DFT results

Crystal; Space group; Functional; Volume [Å³/atom]; lab value
Sn2AgMgCa; I-4m2, No. 119; r²SCAN; 25.3; -
Y5FrS8; C2/m, No. 12; r²SCAN+rVV10; 27.1; -
LiNiNpS3; P21/m; r²SCAN; 21.5; -
GaNiS2; R3m, No. 160; r²SCAN; 17.6; -
InAg5Mg6; Immm, No. 71; r²SCAN; 18.7; -
Bi4In6Ba; P-6m2, No. 187; r²SCAN+rVV10; 32.2; -
Pd3Ca5; I4/mcm, No. 140; r²SCAN; 26.1; -
Zn2Pt8Ti; C2/m, No. 12; r²SCAN; 14.9; -
RbHoSe4; P4/nbm; r²SCAN+rVV10; 27.4; -
La2NiAu3Ge4; P-4m2; r²SCAN; 20.2; -
CuTa2O6; Pmmm; r²SCAN+U; 11.8; -
K4H3F; Pm-3m, No. 221; r²SCAN; 21.2; -
CaSrBa2O4; P2/m, No. 10; r²SCAN; 18.3; -
Nb2HfSi; Cmcm, No. 63; r²SCAN; 18.1; -
SrMnGaP; P4/nmm; r²SCAN+rVV10; 22.0; -
RbC6HO4Cl2·2H2O; P21/c, No. 14; r²SCAN+rVV10; 11.8; volume = 12.49 Å³/atom (293 K, diffraction)